DFT results

* Pu2C3-type Y<sub>2</sub>C<sub>3</sub>: r2SCAN meta-GGA elongation of the equilibrium shape 1, flatness of the equilibrium shape 1, mean surface energy of the equilibrium shape 1.14 J/m², formation energy of a 5 nm particle -0.270 eV per atom, sphericity of the equilibrium shape 0.96
* double perovskite Sr<sub>2</sub>NiWO<sub>6</sub> in I4/m: r2SCAN meta-GGA bulk modulus 155 GPa
* vanadium manganese tin antimonide VMnSn<sub>2</sub>Sb<sub>2</sub> in F222, (010) facet: RPBE adsorption energy of H by RPBE -0.13 eV
* Sc-Co-In compound Sc<sub>12</sub>Co<sub>6</sub>In in Im-3: r2SCAN meta-GGA shear modulus 42 GPa, Young's modulus 105 GPa
* LiBiCuSbS<sub>4</sub> in Pmn2<sub>1</sub>: r2SCAN+D4 theoretical band gap 1.2 eV
* samarium yttrium gold antimonide Sm<sub>2</sub>YAu<sub>3</sub>Sb<sub>4</sub> in Cc: r2SCAN meta-GGA bulk modulus 85 GPa
* rubidium titanium oxide RbTi<sub>5</sub>O<sub>8</sub> in Pm: r2SCAN meta-GGA energy of formation -3.0 eV/atom
* rhombohedral TcIn23Sc7MgS48 in R3: r2SCAN meta-GGA shear modulus 29 GPa, Young's modulus 79 GPa
* zirconium oxide ZrO<sub>2</sub> in Pbca: r2SCAN meta-GGA shear modulus 93 GPa, Young's modulus 241 GPa; vs lab value: ZrO2 (monoclinic, P21/c): shear modulus 96.3 GPa (polycrystal, 298 K); ZrO2 (phase not stated): Young's modulus 200 GPa (ceramic, in tension)
* copper technetium oxide CuTcO<sub>4</sub> in P3<sub>1</sub>21: r2SCAN+U net moment 0.0 μB/atom
* yttrium rhodium molybdenum oxide YRhMoO<sub>6</sub> in P-31c: HSE06 hybrid DFT theoretical least direct gap 2.55 eV
* orthorhombic perovskite PrCoO<sub>3</sub>: r2SCAN meta-GGA volume 11 Å³/atom; vs lab value: volume 10.89 Å³/atom (diffraction)